DFT results

Compound & Symmetry & Case & Method & Remark & Calculated E$_{gap}$ [eV] & measured \\
\hline
RbGaCuN$_2$ & P$\bar{4}$m2 & - & PW91 & - & 0.00 & - \\
TaWCN & Pmm2 & - & MS2 & - & 0.00 & - \\
Ge$_3$Si & R$\bar{3}$m & +0.5% biaxial strain in the (0001) plane & DFT-PBEsol & - & 0.20 & - \\
CdSn2GeO4 & Cm & - & HSE06@PBE & - & 1.28 & - \\
YGe$_2$InTe$_5$ & P3m1 & -1% biaxial strain in the (0001) plane & HSE06@PBE & - & 0.33 & - \\
CrZrHfN$_3$ & I4mm & - & DFT-PBEsol & - & 0.00 & - \\
AlB2N3 & Fmm2 & - & DFT (LDA) & - & 2.73 & - \\
Na$_2$ClBr & R$\bar{3}$m & +1% biaxial strain in the (10-10) plane & PBE+D3(BJ) & - & 4.36 & - \\
SnCdTe$_2$ & R3m & - & HSE06@PBE & doubtful: the gap is so narrow that the bands may be crossed or inverted & 0.13 & - \\
In$_2$SeS & - & freestanding sheet, -2% biaxial strain in its plane & LAK & - & 2.61 & - \\
InGa$_4$P$_5$ & R3m & - & DFT-PBEsol & - & 0.94 & - \\
zinc-blende ZnS & F$\bar{4}$3m & +1% biaxial strain in the (111) plane, other dimensions held & DFT (LDA) & - & 2.25 & unstrained ZnS (cubic, F-43m): band gap 3.68 eV (298 K) \\
MgSe & F-43m & on the lattice of MgS & HSE06@PBE & - & 4.15 & unstrained MgSe (zinc blende, F-43m): band gap 4.05 eV (300 K) \\
MgAl$_2$S$_4$ (magnesium thioaluminate) & Fd$\bar{3}$m & +1% biaxial strain in the (001) plane, other dimensions held & DFT-HSE06 & - & 3.46 & unstrained MgAl2S4 (Pnma): band gap 4.33 eV (single crystal, 13 K, optical absorption) \\
Zn6GaAl3O12 & Cm & - & DFT-PBEsol & - & 1.48 & - \\
Rb$_2$PtS$_2$ & Immm & -1.5% biaxial strain in the (001) plane & HSE06@PBE & - & 2.33 & - \\
Zr$_2$CN & P4/mmm & +1.2% shear strain between [110] and [001] & DFT-PBEsol & - & 0.00 & - \\
AuScO$_2$ & P6$_3$/mmc & - & DFT-PBEsol & - & 1.84 & - \\
Ge$_2$SSe & Pmn2$_1$ & -0.5% uniaxial strain along [100] & HSE06@PBE & - & 1.32 & unstrained Ge2SSe (alloy, Pnma): band gap 1.28 eV (optical absorption) \\
Zn$_7$HgS$_8$ & P3m1 & - & HSE06@PBE & - & 2.63 & - \\
SiGe & P3m1 & at 2 GPa & GW (G0W0 from PBE) & - & 0.84 & Si0.5Ge0.5 (alloy, amorphous): optical gap 1.43 eV (film, hydrogenated a-Si,Ge:H, about 50 at.% Ge, magnetron sputtered, Tauc plot) \\
Ga$_5$P$_2$As$_3$ & Cm & +4.5% uniaxial strain along [100], other dimensions held & DFT-PBE & - & 0.54 & unstrained GaAs0.6P0.4 (alloy, F-43m): band gap 1.91 eV (300 K) \\
ScTaO$_4$ (scandium tantalate) & C2/c & - & DFT-HSE06 & - & 5.33 & - \\
TaW$_4$CN$_4$ & P$\bar{6}$m2 & - & revPBE & - & 0.00 & - \\
GeTiO$_4$ & Cmmm & - & DFT-PBEsol & - & 1.16 & - \\
YSc$_3$AlN$_5$ & Imm2 & +2.4% biaxial strain in the (010) plane & DFT-PBEsol & doubtful: the gap is so narrow that the bands may be crossed or inverted & 0.12 & - \\
TiSn$_2$SiO$_8$ & P3m1 & - & PBE0 & - & 5.62 & - \\
SnReTe$_4$ & P$\bar{6}$m2 & at 3 GPa & HSEsol & - & 0.00 & - \\
La$_2$ScAlO$_6$ & P4/mmm & on the lattice of La2LuAlO6 & DFT-PBEsol & - & 2.73 & - \\
Ga$_5$ScN$_6$ & P3m1 & on the lattice of Ga5AlN6 & r2SCAN0 & - & 4.44 & - \\
pyrite-type RuS2 & Pa-3 & at 9 GPa & GLLB-SC & - & 1.71 & RuS2 (Pa-3) at ambient pressure: band gap 1.3 eV (single crystal, optical) \\
W$_2$MoGe$_3$Si$_3$ & Cm & +1.5% uniaxial strain along [001] & LAK & - & 0.00 & - \\